compound	space group	lab value	theory	remark	result
AgLaO4Ru	#123	-	DFT (r2SCAN)	-	max. atomic moment 0.93 μ_B; magnetization 0.00 T; lowest energy among non-FM spin configurations, referenced to FM -87 meV per magnetic atom
Co2O3	C2/m	-	r2SCAN+U	-	max. atomic moment 2.75 μ_B; magnetization 0.00 T; lowest energy among non-FM spin configurations, referenced to FM -148 meV per magnetic atom
Mg7Mn5V4O16	R3m	-	r2SCAN+U	-	max. atomic moment 4.22 μ_B; magnetization 0.00 T; lowest energy among non-FM spin configurations, referenced to FM -154 meV per magnetic atom
O3PaYb	#62	-	DFT (r2SCAN)	the magnetic order is undecided	max. atomic moment 0.76 μ_B; magnetization 0.15 T; lowest energy among non-FM spin configurations, referenced to FM 0.0 meV per magnetic atom
BrCuHO	#14	-	HSE06+D3	-	max. atomic moment 0.70 μ_B; magnetization 0.00 T; lowest energy among non-FM spin configurations, referenced to FM -2 meV per magnetic atom
Co2Ge2K	#139	-	DFT (r2SCAN)	-	max. atomic moment 0.73 μ_B; magnetization 0.00 T; abs((N_↑ − N_↓)/(N_↑ + N_↓)) at EF 0.00 %; lowest energy among non-FM spin configurations, referenced to FM -5 meV per magnetic atom
Cu2HgRuSe4	R-3m	-	r2SCAN+rVV10	the magnetic order is undecided	max. atomic moment 0.64 μ_B; magnetization 0.00 T; abs((N_↑ − N_↓)/(N_↑ + N_↓)) at EF 0.00 %; lowest energy among non-FM spin configurations, referenced to FM -4 meV per magnetic atom
SnV2O5	P21/c	-	r2SCAN+U+rVV10	-	max. atomic moment 1.49 μ_B; magnetization 0.00 T; lowest energy among non-FM spin configurations, referenced to FM -8 meV per magnetic atom
Cu2O4Ta	#62	-	r2SCAN+rVV10	the magnetic order is undecided	max. atomic moment 0.61 μ_B; magnetization 0.15 T; lowest energy among non-FM spin configurations, referenced to FM 1 meV per magnetic atom
Mn2O5Sn2	#2	-	r2SCAN+U+rVV10	-	max. atomic moment 4.17 μ_B; magnetization 0.00 T; lowest energy among non-FM spin configurations, referenced to FM -31 meV per magnetic atom
Ga2MnSi3	#12	-	DFT (r2SCAN)	-	max. atomic moment 2.69 μ_B; magnetization 0.00 T; abs((N_↑ − N_↓)/(N_↑ + N_↓)) at EF 0.00 %; lowest energy among non-FM spin configurations, referenced to FM -20 meV per magnetic atom
AlFe2Sn	#164	-	DFT (r2SCAN)	the magnetic order is undecided	max. atomic moment 2.61 μ_B; magnetization 0.87 T; abs((N_↑ − N_↓)/(N_↑ + N_↓)) at EF 10 %; lowest energy among non-FM spin configurations, referenced to FM 0.0 meV per magnetic atom
N4Ti3V	#194	-	DFT (r2SCAN)	-	max. atomic moment 0.88 μ_B; magnetization 0.00 T; abs((N_↑ − N_↓)/(N_↑ + N_↓)) at EF 0.00 %; lowest energy among non-FM spin configurations, referenced to FM -42 meV per magnetic atom
CaCuMnSe4Zn	#82	-	DFT (r2SCAN)	-	max. atomic moment 4.16 μ_B; magnetization 0.25 T; abs((N_↑ − N_↓)/(N_↑ + N_↓)) at EF 100 %; lowest energy among non-FM spin configurations, referenced to FM 47 meV per magnetic atom
MnNiS2	#58	-	r2SCAN+rVV10	-	max. atomic moment 4.07 μ_B; magnetization 0.00 T; lowest energy among non-FM spin configurations, referenced to FM -92 meV per magnetic atom
CrPa2Si2	#12	-	DFT (r2SCAN)	-	max. atomic moment 2.75 μ_B; magnetization 0.00 T; abs((N_↑ − N_↓)/(N_↑ + N_↓)) at EF 0.00 %; lowest energy among non-FM spin configurations, referenced to FM -105 meV per magnetic atom
MgVCrCuZnSn	C2/m	-	DFT (r2SCAN)	-	max. atomic moment 3.44 μ_B
CCrTi3	#11	-	DFT (r2SCAN)	-	max. atomic moment 2.58 μ_B; magnetization 0.00 T; abs((N_↑ − N_↓)/(N_↑ + N_↓)) at EF 0.00 %
C3CrMo3	#25	-	DFT (r2SCAN)	-	max. atomic moment 2.50 μ_B; magnetization 0.02 T; abs((N_↑ − N_↓)/(N_↑ + N_↓)) at EF 5 %
BaC2W	#1	-	r2SCAN+rVV10	the magnetic order is undecided	max. atomic moment 0.10 μ_B; magnetization 0.02 T; abs((N_↑ − N_↓)/(N_↑ + N_↓)) at EF 2 %
FeS6Sc2Ta	#149	-	r2SCAN+rVV10	-	max. atomic moment 3.10 μ_B; magnetization 0.00 T; abs((N_↑ − N_↓)/(N_↑ + N_↓)) at EF 0.00 %; lowest energy among non-FM spin configurations, referenced to FM -30.5 meV per magnetic atom
V3Sb4	C2/m	-	r2SCAN+rVV10	-	max. atomic moment 1.91 μ_B; magnetization 0.00 T; abs((N_↑ − N_↓)/(N_↑ + N_↓)) at EF 0.00 %; lowest energy among non-FM spin configurations, referenced to FM -46.3 meV per magnetic atom
Al2MoTi5	#38	-	DFT (r2SCAN)	-	max. atomic moment 1.00 μ_B; magnetization 0.00 T; abs((N_↑ − N_↓)/(N_↑ + N_↓)) at EF 0.00 %; lowest energy among non-FM spin configurations, referenced to FM -40.6 meV per magnetic atom
BaVC	P4/nmm	-	DFT (r2SCAN)	-	max. atomic moment 0.09 μ_B; magnetization 0.01 T; abs((N_↑ − N_↓)/(N_↑ + N_↓)) at EF 11 %
EuTiCr3As5	P4/nmm	-	DFT (r2SCAN)	the magnetic order is undecided	max. atomic moment 6.81 μ_B; magnetization 0.00 T; abs((N_↑ − N_↓)/(N_↑ + N_↓)) at EF 0.00 %
6H-BaRuO3	P63/mmc	BaRuO3 (3C cubic perovskite, Pm-3m): saturation moment per atom 0.16 μB	DFT (r2SCAN)	-	max. atomic moment 1.15 μ_B; magnetization 0.35 T; abs((N_↑ − N_↓)/(N_↑ + N_↓)) at EF 100 %; lowest energy among non-FM spin configurations, referenced to FM 15 meV per magnetic atom
Eu2Y2Se5	C2/m	-	DFT (r2SCAN)	the magnetic order is undecided	max. atomic moment 6.82 μ_B; magnetization 0.61 T; abs((N_↑ − N_↓)/(N_↑ + N_↓)) at EF 98 %; lowest energy among non-FM spin configurations, referenced to FM 0.0 meV per magnetic atom
TiVZn6	Fm-3m	-	DFT (r2SCAN)	-	max. atomic moment 1.81 μ_B; magnetization 0.00 T; abs((N_↑ − N_↓)/(N_↑ + N_↓)) at EF 0.00 %; lowest energy among non-FM spin configurations, referenced to FM -89 meV per magnetic atom
Fe2InO4	#8	-	r2SCAN+U	-	max. atomic moment 3.82 μ_B; magnetization 0.32 T; lowest energy among non-FM spin configurations, referenced to FM -115 meV per magnetic atom
AsMn2Ni2Sb	#122	-	DFT (r2SCAN)	-	max. atomic moment 3.78 μ_B; magnetization 0.99 T; abs((N_↑ − N_↓)/(N_↑ + N_↓)) at EF 69 %; lowest energy among non-FM spin configurations, referenced to FM 170.9 meV per magnetic atom
half-Heusler CoMnSb	#216	saturation moment per atom 1.33 μB (C1b)	DFT (r2SCAN)	-	max. atomic moment 3.68 μ_B; magnetization 0.73 T; abs((N_↑ − N_↓)/(N_↑ + N_↓)) at EF 68 %; lowest energy among non-FM spin configurations, referenced to FM 9 meV per magnetic atom
CoCuInO4	#74	-	r2SCAN+U	the magnetic order is undecided	max. atomic moment 2.49 μ_B; magnetization 0.00 T; lowest energy among non-FM spin configurations, referenced to FM -50.8 meV per magnetic atom